Simulation summary

## In2GaAlN4 in #8
GGA-PBE results
volume: 13 Å³ per atom

## ilmenite-type MnSnO3 in R-3
rigid-ion Morse (force field) results
volume: 12 Å³ per atom
measured: volume = 12.02 Å³/atom (diffraction)

## PtS in P42/mmc, -1.5% biaxial strain in the (100) plane
rev-vdW-DF2 results
volume: 19 Å³ per atom
measured: unstrained PtS (P42/mmc): volume = 18.36 Å³/atom (diffraction)

## hexagonal diamond Si
PW91 results
volume: 20 Å³ per atom
measured: Si (Fd-3m): volume = 20.02 Å³/atom (300 K, diffraction)

## Mo, external pressure of 3 GPa
GGA-PBEsol results
volume: 15 Å³ per atom
measured: Mo (Im-3m) at ambient pressure: volume = 15.57 Å³/atom (diffraction)

## ordered Ga0.5Sc0.5N in #12
PET-MAD-S 1.6+D3(BJ) (machine-learned potential) results
volume: 10 Å³ per atom

## AgCu2Al in #44, -2.4% [001] uniaxial strain
PET-MAD-S 1.6 (machine-learned potential) results
volume: 14 Å³ per atom

## ZnFeGa4O8 in #216, external pressure of 9 GPa
SevenNet-0 (machine-learned potential) results
volume: 10 Å³ per atom

## Mg4SeTe3 in Cm, +1.5% biaxial strain in the (001) plane
GGA-PBEsol results
volume: 32 Å³ per atom

## W3SO12 in #47
GGA-PBE results
volume: 13 Å³ per atom

## MnFe2 in #12, +2.4% [001] uniaxial strain
GGA-PBEsol results
volume: 11 Å³ per atom

## Mn6Mg2CN in P4/mmm
PET-OMat-S (machine-learned potential) results
volume: 12 Å³ per atom